{"compound": "WRh2", "space_group": "Cmcm, #63", "method": "HSE06", "volume [Å³ per atom]": 14}
{"compound": "GeSi6C", "space_group": "P3m1, #156", "system": "+0.5% biaxial strain in the (0001) plane", "method": "PBEsol", "density of states within about 0.2 eV of the Fermi level [states/eV per atom]": 0.109, "energy relative to the unstrained cell [meV/atom]": 0.581, "mean in-plane stress, positive in tension [GPa]": 1.014}
{"compound": "Hf4NbMoC6", "space_group": "C2/m, #12", "method": "HSE06", "volume [Å³ per atom]": 12}
{"compound": "KNaTiF6", "space_group": "P312, #149", "system": "+2% biaxial strain in the (10-10) plane", "method": "GW (G0W0 from r2SCAN)", "calculated band gap [eV]": 9.9}
{"compound": "TiSi3C4", "space_group": "P3m1, #156", "system": "+1.6% uniaxial strain along [0001]", "method": "r²SCAN", "lowest optical phonon at the zone centre (negative if imaginary) [cm⁻¹]": 116.4, "mean lattice thermal conductivity at 300 K [W/(m K)]": 133.4, "lattice thermal conductivity across the c axis at 300 K [W/(m K)]": 175.0, "lattice thermal conductivity along the c axis at 300 K [W/(m K)]": 50.11, "mean lattice thermal conductivity at 300 K with a single isotope of each element [W/(m K)]": 150.3}
{"compound": "Pb5SeTe4", "space_group": "C2/m", "method": "GFN1-xTB (tight binding)", "remark": "without LO-TO splitting", "highest zone-center phonon frequency [cm⁻¹]": 162}
{"compound": "SrZrPt2", "space_group": "P4/mmm", "method": "PBEsol", "calculated band gap [eV]": 0.0}
{"compound": "Ba2PbSrO4", "space_group": "Cmmm, #65", "method": "PBEsol", "remark": "doubtful", "hole mass (harmonic mean over directions) [m_e]": 0.937}
{"compound": "Mg2Cd4ZnSe7", "space_group": "R3m, #160", "method": "PBEsol", "formation energy [eV per atom]": -0.8}
{"compound": "PdF4", "space_group": "Fdd2, #43", "method": "r2SCAN+SOC", "volume [Å³ per atom]": 13, "lab value": "volume 12.57 Å³/atom (diffraction)"}
{"compound": "Fe3PtNi2", "space_group": "P3m1, #156", "method": "EAM (force field)", "lowest optical phonon at the zone centre (negative if imaginary) [cm⁻¹]": 41.74}
{"compound": "Fe4Al3", "space_group": "I4/mmm, #139", "method": "HSE06", "volume [Å³ per atom]": 13}
{"compound": "rutile RuO2", "system": "-2.25% biaxial strain in the (001) plane", "method": "PBEsol", "remark": "without LO-TO splitting", "highest zone-center phonon frequency [cm⁻¹]": 773, "lab value": "unstrained RuO2 (rutile, P42/mnm): highest zone-centre phonon 715 cm⁻¹ (B2g, highest of Raman-active modes only, Raman scattering)"}
{"compound": "Hf3PtS3Se5", "space_group": "P3m1, #156", "system": "-1% biaxial strain in the (0001) plane", "method": "rVV10", "remark": "without LO-TO splitting", "highest zone-center phonon frequency [cm⁻¹]": 309}
{"compound": "Sc2BiSe", "space_group": "R-3m, #166", "method": "PBEsol", "elastic Debye temperature [K]": 289.1}
{"compound": "Cs2SeI4", "space_group": "I4/mmm, #139", "system": "+3% biaxial strain in the (001) plane", "method": "PBEsol", "volume [Å³ per atom]": 51}
{"compound": "BiAlPAs", "space_group": "Cc, #9", "method": "PBEsol", "density [g/cm³]": 5.889, "mean distance to the nearest neighbour [Å]": 2.469, "lattice constant a [Å]": 8.001, "lattice constant b [Å]": 10.15, "lattice constant c [Å]": 6.199, "β of the conventional cell [°]": 130.0}
{"compound": "CdSnAsSb", "space_group": "I212121", "method": "r²SCAN", "lowest optical phonon at the zone centre (negative if imaginary) [cm⁻¹]": 37.24, "mean lattice thermal conductivity at 300 K [W/(m K)]": 5.017, "mean lattice thermal conductivity at 300 K with a single isotope of each element [W/(m K)]": 5.066}
{"compound": "LaRhAl4Si2", "space_group": "P4/mmm", "method": "r²SCAN", "remark": "doubtful: the k-mesh, or the interpolation on it, may be too coarse", "density of states within about 0.2 eV of the Fermi level [states/eV per atom]": 0.273}
{"compound": "BaSrSeTe", "space_group": "R3m", "method": "HSE06", "formation energy [eV per atom]": -2.1}
{"compound": "ZrVSi", "space_group": "P4/nmm, #129", "method": "PBEsol+DMFT", "remark": "doubtful: differences from other cells or methods may come from unequal k-meshes, smearings or other settings", "mass enhancement of the quasiparticles": 1.190}
{"compound": "ordered In0.75Al0.25Bi", "space_group": "P-4m2, #115", "method": "WC", "remark": "doubtful: it includes the strain energy of another functional's geometry", "formation energy [eV per atom]": 0.1}
{"compound": "TiNbC2", "space_group": "R3m", "method": "PBEsol", "volume [Å³ per atom]": 11}
{"compound": "Y2SbTe", "space_group": "P4/mmm", "system": "on the lattice of In2SbTe", "method": "HSE06", "density of states within about 0.2 eV of the Fermi level [states/eV per atom]": 0.306, "mean Fermi velocity [10⁵ m/s]": 8.478}
{"compound": "Mg2PbGeAs4", "space_group": "I-4, #82", "method": "LDA", "calculated smallest direct gap [eV]": 0.190}
{"compound": "Ni2AuAg", "space_group": "Fm-3m", "method": "r2SCAN+SOC", "density of states within about 0.2 eV of the Fermi level [states/eV per atom]": 1.045, "largest spin moment on one atom [μB]": 0.378, "largest orbital moment on one atom, in size [μB]": 0.050}
{"compound": "In2AlN3", "space_group": "P3m1, #156", "system": "-3% biaxial strain in the (0001) plane", "method": "M06-HF", "calculated band gap [eV]": 7.5}
{"compound": "Al2LaZn3", "space_group": "P6/mmm, #191", "method": "PBEsol", "remark": "without LO-TO splitting", "highest zone-center phonon frequency [cm⁻¹]": 319}
{"compound": "rhombohedral BiAlO3", "space_group": "R3c", "system": "+4.5% shear strain between [1-100] and [11-20]", "method": "PBEsol", "lowest optical phonon at the zone centre (negative if imaginary) [cm⁻¹]": 78.02, "mean electronic relative permittivity": 6.220, "long-wavelength refractive index (mean over directions)": 2.494}
{"compound": "Ta4Pt", "space_group": "I4/m, #87", "method": "PET-OMat-S (machine-learned potential)", "elastic constant C44 [GPa]": 70.95, "Poisson's ratio (Hill average)": 0.354, "longitudinal speed of sound in a polycrystal [km/s]": 4.149, "transverse speed of sound in a polycrystal [km/s]": 1.972, "elastic Debye temperature [K]": 253.8}
{"compound": "pyrite-type MgO2", "system": "-1.5% uniaxial strain along [001]", "method": "HSE06", "volume [Å³ per atom]": 9}
{"compound": "Mn3CdN", "space_group": "Pm-3m, #221", "method": "LDA (VWN)", "remark": "not the ground state", "density of states within about 0.2 eV of the Fermi level [states/eV per atom]": 0.922, "spin polarisation near the Fermi level [%]": -23.00, "largest spin moment on one atom [μB]": 2.824}